Calculations on tetragonal Pd3ScSr2As4 (P-4m2, tetragonal) with r2SCAN yield an E_f of -1.00 eV atom⁻¹.

Calculations on trigonal BiAu8Ca3 (P3m1, trigonal) with r2SCAN yield an E_f of -0.56 eV atom⁻¹.

With r2SCAN, we obtain for trigonal Ti3N2 (P-3m1, trigonal) an E_f of -1.59 eV atom⁻¹.

Calculations on Zr4Ru5Al (P4/mmm) with r2SCAN yield an E_f of -0.72 eV atom⁻¹.

Calculations on orthorhombic NiZrB4 (Cmmm, orthorhombic) with r2SCAN yield an E_f of -0.60 eV atom⁻¹.

With r²SCAN+rVV10, we obtain for monoclinic C12H10N4O2 (P21/c, monoclinic) an E_f of -0.15 eV atom⁻¹.

Calculations on hexagonal Ga5Mg (P-62m, hexagonal) with r2SCAN yield an E_f of 0.07 eV atom⁻¹.

Calculations on tetragonal MnNbTi (I4mm, tetragonal) with r2SCAN yield an E_f of -0.01 eV atom⁻¹.

Calculations on cubic AuCu4Hf (F-43m, cubic) with r2SCAN yield an E_f of -0.28 eV atom⁻¹.

Calculations on monoclinic C12H9Br2O4P (Pc, monoclinic) with r²SCAN+rVV10 yield an E_f of -0.36 eV atom⁻¹.

Calculations on rhombohedral Ni7Pr2 (R-3m, rhombohedral) with r2SCAN yield an E_f of -0.23 eV atom⁻¹.

With r2SCAN, we obtain for Heusler InPd2Mg an E_f of -0.70 eV atom⁻¹.

With r²SCAN+rVV10, we obtain for monoclinic C10H10Br2Cl4CuN2 (C2/c, monoclinic) an E_f of -0.20 eV atom⁻¹.

Calculations on orthorhombic PtMg2 (Pnma, orthorhombic) with r2SCAN yield an E_f of -0.71 eV atom⁻¹. In experiments on PtMg2 (I4/mcm), the formation enthalpy is -195.6 kJ/mol (powder, 298 K, solution calorimetry in tin).

Calculations on Ba6RhAgAu2 (R3) with r2SCAN yield an E_f of -0.42 eV atom⁻¹.

With r²SCAN+rVV10, we obtain for HoYAg2Te4 (Cmm2) an E_f of -1.08 eV atom⁻¹.